Formula	Space group	Method	Result	expt.
HgF2	Fm-3m	PET-MAD (a learned potential that was trained on r²SCAN), at its own relaxed structure and not DFT's	E_f -1.62 eV atom⁻¹	formation enthalpy = -418 kJ/mol (298 K)
δ-molybdenum mononitride	P63mc	PBEsol, Reuss's bound at 300 K, on the crystal relaxed again in that	B_0 348 GPa	bulk modulus = 360 GPa (polycrystal, ultrasonic velocities)
TiMn2 Laves phase	-	AM05	magnetization M 0.00 μ_B/atom	-
CaSnSiO5	C2/c	BLYP	E_f -2.53 eV atom⁻¹	-
mercury thioindate	Fd-3m	B3LYP	theoretical E_gap 1.35 eV	band gap = 2.0 eV (spinel, 300 K, direct, optical)
orthorhombic dicadmium stannate	-	DFT-PBEsol	volume 12.6 Å³ per atom	volume = 12.51 Å³/atom (diffraction)
CsH2PO4	P21/m	optB86b-vdW	lattice parameter a 4.921 Å; lattice parameter b 6.239 Å; lattice constant c 7.819 Å; lattice angle β 108.28 degrees	a = 7.912, b = 6.383, c = 4.88 Å (X-ray diffraction, on the paper's own axes)
aluminum trichloride	C2/m	DFT (LDA)	lattice parameter a 5.845 Å; lattice parameter b 10.117 Å; lattice constant c 5.988 Å; lattice angle β 108.41 degrees	a = 5.914, b = 10.234, c = 6.148 Å (diffraction structure refinement, on the paper's own axes)